Simulation summary

| Compound | Symmetry | Case | Theory | Remark | Result | observed |
|---|---|---|---|---|---|---|
| CrFePtPd | Pmm2, no. 25 | - | LDA | doubtful: it includes the strain energy of another functional's geometry | formation energy -0.1 eV/atom | - |
| ordered Sn<sub>0.4375</sub>Ge<sub>0.1875</sub>Si<sub>0.375</sub> | Pm, no. 6 | +1.5% biaxial strain in the (010) plane | PET-MAD-S 1.6 (machine-learned potential) | - | energy relative to the unstrained cell 4.025 meV/atom; mean in-plane stress, positive in tension 1.590 GPa | - |
| TiCo<sub>4</sub>Al<sub>8</sub> | I4/mmm, no. 139 | - | SevenNet-0 (machine-learned potential) | - | lowest optical phonon at the zone centre (negative if imaginary) 84.17 cm⁻¹ | - |
| Mn<sub>3</sub>PtZn<sub>4</sub> | Cmmm, no. 65 | no spin | GGA-PBE | - | density of states within about 0.4 eV of the Fermi level 1.126 states/eV per atom | - |
| MgSiP2 | I-42d | on the lattice of MgSiAs2 | GGA-PBEsol | - | theoretical band gap 1.5 eV | unstrained MgSiP2 (I-42d): band gap 2.2 eV |
| TaGeSi | I4mm | -2% uniaxial strain along [110] | r²SCAN | - | density of states at the Fermi level 0.255 states/eV per atom; mean Fermi velocity 8.319 10⁵ m/s; energy relative to the unstrained cell 7.611 meV/atom; uniaxial stress, positive in tension -8.107 GPa | - |
| KAgV<sub>2</sub>O<sub>6</sub> | C2/c, no. 15 | - | PBE+U | - | volume 16 Å³/atom | - |
| vacancy-ordered double perovskite Cs<sub>2</sub>TiCl<sub>6</sub> | - | - | GGA-PBE | - | static dielectric constant 7 | - |
| PtAgCuAl | Pmmm, no. 47 | +0.5% uniaxial strain along [010] | r²SCAN | - | lattice constant a 3.546 Å; lattice constant b 3.907 Å; lattice constant c 4.160 Å; density 11.34 g/cm³; mean distance to the nearest neighbour 2.638 Å; shortest distance from Cu to its first shell of neighbours 2.638 Å | - |
| CuCo<sub>2</sub>O<sub>4</sub> | Fd-3m, no. 227 | +0.8% biaxial strain in the (001) plane | GGA-PBE | - | magnetic moment 0.1 μB/atom | - |
| Pb<sub>3</sub>HfZr<sub>2</sub>Se<sub>9</sub> | P3m1, no. 156 | at 2 GPa | PET-OMat-S (machine-learned potential) | - | volume 29 Å³/atom | - |
| Sc4O4TeSe | Cmmm | - | GGA-PBE | doubtful: it includes the strain energy of another functional's geometry | formation energy -2.8 eV/atom | - |
| GaAlInB<sub>5</sub>N<sub>8</sub> | Pm, no. 6 | -2.25% biaxial strain in the (001) plane, other dimensions held | HSE06@PBE | - | theoretical band gap 4.1 eV | - |
| MoReTe<sub>4</sub> | P-6m2, no. 187 | - | rev-vdW-DF2 | - | volume 25 Å³/atom | - |
| SnGe5 | C2/m | +0.5% biaxial strain in the (001) plane | PET-MAD-S 1.6 (machine-learned potential) | - | volume 25 Å³/atom | - |
| ZrSSe | C2/m, no. 12 | +1.5% uniaxial strain along [010], other dimensions held | PBE+D3(BJ) | - | lowest optical phonon at the zone centre (negative if imaginary) 64.96 cm⁻¹ | - |
| SnSi<sub>2</sub>O<sub>6</sub> | C2, no. 5 | - | GGA-PBEsol | - | bulk modulus 29 GPa | - |
| NaCl-type NaBr | - | -2.4% biaxial strain in the (001) plane | LAK | - | electron effective mass 0.33 m_e | - |
| ordered Ta<sub>0.5</sub>Nb<sub>0.5</sub>Se<sub>4</sub> | P422, no. 89 | - | GGA-PBEsol | without LO-TO splitting | highest zone-center phonon 264 cm-1 | - |
| TiHf2NbO8 | Pmmm | -2.4% biaxial strain in the (100) plane | GGA-PBEsol | - | largest spin moment on one atom 0.291 μB; mean in-plane stress, positive in tension -9.370 GPa | - |
| Ba<sub>2</sub>PdH<sub>6</sub> | Cmce, no. 64 | - | PET-MAD-S 1.6 (machine-learned potential) | - | shear modulus (Hill average) 23.19 GPa; Young's modulus (Hill average) 56.23 GPa; Poisson's ratio (Hill average) 0.212; longitudinal speed of sound in a polycrystal 3.544 km/s; transverse speed of sound in a polycrystal 2.142 km/s; elastic Debye temperature 291.6 K | - |
| MgFe<sub>2</sub>O<sub>4</sub> | I4<sub>1</sub>/amd, no. 141 | +0.8% biaxial strain in the (100) plane | rigid-ion Morse (force field) | doubtful | energy relative to the unstrained cell 1.253 meV/atom; mean in-plane stress, positive in tension 2.423 GPa | - |
| LaPd<sub>2</sub>As<sub>2</sub> | I4/mmm, no. 139 | - | AM05 | - | theoretical band gap 0.0 eV | band gap 0 eV (ThCr2Si2 type, collapsed tetragonal, a metal, no gap) |
| Ag2CuIn | P4/mmm | - | LDA | - | volume 16 Å³/atom | - |